Computed values

AgSn$_{2}$Te$_{3}$ (space group Immm, No. 71), +3% uniaxial strain parallel to [010] by rMS-RPBEl → V/N 29.4 Å³/atom
Li$_{3}$MoO$_{3}$F$_{3}$ (space group R3, No. 146), (0001) plane strained biaxially by +1% by DD-PBE0 → computed bandgap energy 7.36 eV
LaSb2O4Br (space group P4/mmm) by DFT (PBEsol) → E$_{form}$ -2.01 eV/atom
AlNbO$_{4}$ (aluminum niobate) (space group P2/c, No. 13), (100) plane strained biaxially by +2% by DFT (r2SCAN) → strain energy E$_{s}$ 7.714 meV/atom, mean in-plane stress σ$_{∥}$ (positive = tensile) 6.185 GPa
Ba$_{2}$SrRuSe$_{6}$ (space group R-3, No. 148) by DFT (PBEsol) → net magnetization 0.21 μB per atom
Zr4CuGaC2 (space group P-6m2), on the lattice of Ti4CuGaC2 by hybrid DFT (HSE06) → computed bandgap energy 0.00 eV
TiVNi (space group I4mm, No. 107) by RPA@r²SCAN → E$_{form}$ -0.13 eV/atom
CsNaMg2As2 (space group P4mm) by hybrid DFT (HSE06) → K$_{0}$ 21 GPa
ScBC (space group P6$_{3}$/mmc, No. 194) by DFT (PBEsol) → electrical resistivity at 300 K 5.7 micro-ohm cm
AgSn$_{2}$ (space group P6$_{3}$/mmc, No. 194) by DFT (r2SCAN) → E$_{form}$ 0.21 eV/atom
SnGe$_{6}$C (space group Pm, No. 6) by DFT (PBEsol) → V/N 20.8 Å³/atom
SrCa$_{3}$Zn$_{2}$ (space group P4/mmm, No. 123) by WC (remark: doubtful: it includes the strain energy of another functional's geometry) → E$_{form}$ -0.13 eV/atom
LaZn2Ge2 (space group P-3m1) by BEEF-vdW → near-Fermi-level density of states (DOS, window half-width ≈ 0.2 eV) 0.522 states/eV per atom
MgCdZnO$_{3}$ (space group P3m1, No. 156), at a pressure of 10 GPa by DFT (PBEsol) → computed bandgap energy 0.55 eV
Cs$_{2}$HgGeSe$_{4}$ (space group I-42m, No. 121), -1.2% uniaxial strain parallel to [110] by DFT (PBEsol) → static dielectric constant κ 10.0
Hg$_{3}$NBr$_{3}$ (space group Pm, No. 6), in the Hg$_{3}$NI$_{3}$ lattice by hybrid DFT (HSE06) → computed min. direct gap 1.339 eV
Ba$_{2}$RuTlO$_{6}$ (space group Fm-3m, No. 225) by MACE-MPA-0 (machine-learned potential) (remark: not the ground state) → V/N 15.2 Å³/atom
CdZn$_{3}$O$_{4}$ (space group R3m, No. 160) by Hartree-Fock → computed bandgap energy 9.91 eV; vs experimental value: CdZn3O4 (alloy, P63mc): band gap 2.46 eV (film, near-band-edge luminescence)
Ti$_{5}$Ni$_{3}$ (space group P4/mmm, No. 123) by r²SCAN+rVV10 → E$_{form}$ -0.29 eV/atom
Cs2Be2Br5Cl (space group Cm) by DFT (PBEsol) → E$_{form}$ -1.57 eV/atom
Ga$_{2}$AlAs$_{3}$ (space group P3m1, No. 156) by DFT (r2SCAN) → computed bandgap energy 1.26 eV
Fe$_{2}$GaV (space group Fm-3m, No. 225), (001) plane strained biaxially by -0.75% by r²SCAN+SOC → V/N 11.2 Å³/atom
Na$_{2}$ZnSiSe$_{2}$S$_{2}$ (space group C2, No. 5) by DSH → computed bandgap energy 4.55 eV
VFeF6 (space group R-3), -1% biaxial strain in the (0001) plane by DFT (r2SCAN) (remark: doubtful: the reference from which the result counts may be unsound) → strain energy E$_{s}$ -27.65 meV/atom